{"compound": "Zr2Si", "space_group": "I4/mcm, No. 140", "method": "rev-vdW-DF2", "formation energy [eV/atom]": -0.78, "experimental value": "formation enthalpy -49.8 kcal/mol (298 K)"}
{"compound": "C14 ZrAl2", "space_group": "P63/mmc", "method": "rev-vdW-DF2", "formation energy [eV/atom]": -0.54, "experimental value": "formation enthalpy -169 kJ/mol (give or take 0.023, at 298 K, by solution calorimetry)"}